Calculated properties

When tetragonal TaRb₃O₈ (space group I4̄2m, No. 121) is calculated with vdW-DF-cx, the cell volume per atom is 16.8 Å^3/atom. Experimentally, it has a volume of 16.76 Å³/atom (diffraction).
When wurtzite indium arsenide is calculated with GGA-PBEsol (remark: doubtful), the isotropic shear modulus μ (Hill approximation) is 24.93 GPa, the VRH-averaged elastic modulus E is 65.05 GPa, the elastic stiffness constant C11 is 91.50 GPa, the elastic stiffness constant C12 is 42.77 GPa, the elastic stiffness constant C13 is 30.77 GPa and the elastic stiffness constant C33 is 108.7 GPa. In experiments on InAs (F-43m), the shear modulus is 28 GPa and the Young's modulus is 74 GPa.
We ran MACE-MPA-0+D3(BJ) (machine-learned potential) on trigonal Sn₄HfS₁₀ (space group P3̄m1, No. 164) and found that its cell volume per atom is 22.0 Å^3/atom.
We ran PBE+U on rhombohedral IrMnSr₃O₆ (space group R3̄c, No. 167) and found that its theoretical E_CBM − E_VBM over the mesh k-points only (may exceed the true Eg, taken as 0 if below 0.1 eV) is 0.00 eV.
When trigonal Zn₅MgO₆ (space group P3m1, No. 156) is calculated with PBE+D3 (remark: doubtful: the differences between the cells may be largely numerical noise or rounding), the conduction-band effective mass is 0.20 m_e.
When Mg2Zn4SSe5 (space group P3m1) (+1.6% biaxial strain in the (0001) plane) is calculated with GGA-PBE, the a-axis length is 4.137 angstrom, the cell length c is 19.91 angstrom, the ρ_calc is 4.147 g cm⁻³, the average nearest-neighbor distance is 2.487 angstrom, the min. Mg–1NN distance is 2.556 angstrom and the distance from Mg to its farthest first-shell neighbor is 2.605 angstrom.
When HgZn7Te8 (space group Pm) is calculated with GGA-PBEsol, the conduction-band effective mass is 0.07 m_e.
We ran PET-OMat-S (machine-learned potential) on orthorhombic NbTaCN (space group Pmm2, No. 25) (remark: without LO-TO splitting) and found that its highest phonon wavenumber at q = 0 (without LO–TO splitting) is 624 cm^-1.
We ran PBEsol0 on trigonal Sc₂Ge₂Se₅ (space group P3̄m1, No. 164) and found that its theoretical minimum direct band gap is 1.808 eV.
When orthorhombic MoWSe₄ (space group Pmmn, No. 59) (+1% biaxial strain parallel to (010)) is calculated with HSEsol, the theoretical energy band gap is 1.24 eV. As measured, Mo0.5W0.5Se2 (monolayer, P63/mmc) has an optical gap of 1.57 eV (monolayer, 300 K, photoluminescence).
We ran B3PW91 on 4H-carbon (ε_[0001] = +0.8%, uniaxial) and found that its theoretical minimum direct band gap is 7.133 eV. In the lab, unstrained C (diamond) shows a smallest direct gap of 7.3 eV (E0' transition).
When trigonal HgMg₂PAs (space group P3m1, No. 156) is calculated with LDA, the ΔEf is -0.42 eV atom⁻¹.
When tetragonal PbK₂Br₆ (space group P4/mnc, No. 128) is calculated with GGA-PBE, the cell volume per atom is 36.3 Å^3/atom.
We ran PET-OMAD-S+D3(BJ) (machine-learned potential) on tetragonal FeGa₃ (iron trigallide) (space group P4₂/mnm, No. 136) (+2% biaxial strain parallel to (001)) and found that its cell volume per atom is 15.2 Å^3/atom. Experiment gives unstrained FeGa3 (P42/mnm) a volume of 16.07 Å³/atom (diffraction).
When hexagonal Zn₃LaSi₂ (space group P6/mmm, No. 191) (P63/mcm starting geometry) is calculated with MACE-MPA-0 (machine-learned potential), the total-energy difference E − E_P6/mmm is 0.00 meV/atom.
When PbSnSSe (space group Pmm2) is calculated with PET-OMat-S (machine-learned potential) (remark: without LO-TO splitting), the highest phonon wavenumber at q = 0 (without LO–TO splitting) is 97 cm^-1.
When monoclinic Si₈CGe₇ (space group C2, No. 5) (-0.75% biaxial strain parallel to (001)) is calculated with GFN1-xTB (tight binding) (remark: doubtful: the gap is so narrow that the bands may be inverted), the conduction-band effective mass is 0.21 m_e.
When Pd6GeSi2 (space group P-6) (-1% uniaxial strain along [0001]) is calculated with SCAN (remark: doubtful: the k-mesh, or the interpolation on it, may be too coarse), the average DOS within approximately ±0.2 eV of the Fermi level is 0.196 states/eV per atom.
We ran LDA on tetragonal TaAlCa₂O₆ (space group I4/m, No. 87) (at 4 GPa) and found that its a-axis length is 5.263 angstrom, its cell length c is 7.632 angstrom, its ρ_calc is 6.034 g cm⁻³, its average nearest-neighbor distance is 1.977 angstrom, its min. O–1NN distance is 1.861 angstrom and its distance from O to its farthest first-shell neighbor is 1.957 angstrom.
We ran GGA-PBEsol on Ru3NiCuAl3 (space group Amm2) (+1% biaxial strain in the (001) plane) and found that its cell volume per atom is 12.9 Å^3/atom.
We ran GGA-PBEsol on rhombohedral AlBiO₃ (space group R3c, No. 161) (-2% biaxial strain parallel to (0001)) and found that its directionally averaged hole effective mass (harmonic mean) is 1.799 m_e and its average in-plane stress (tensile positive) is -8.640 GPa.
We ran r²SCAN on rhombohedral MnAuS₂ (space group R3̄m, No. 166) and found that its average DOS within approximately ±0.4 eV of the Fermi level is 0.309 states/eV per atom and its largest atomic spin magnetic moment is 2.173 Bohr magnetons.
We ran RPBE on monoclinic CrMoSi₂ (space group P2₁, No. 4) and found that its cell volume per atom is 13.5 Å^3/atom.
We ran LDA on trigonal MoWSe₂Te₂ (space group P3m1, No. 156) (remark: doubtful: it includes the strain energy of another functional's geometry) and found that its ΔEf is -0.33 eV atom⁻¹.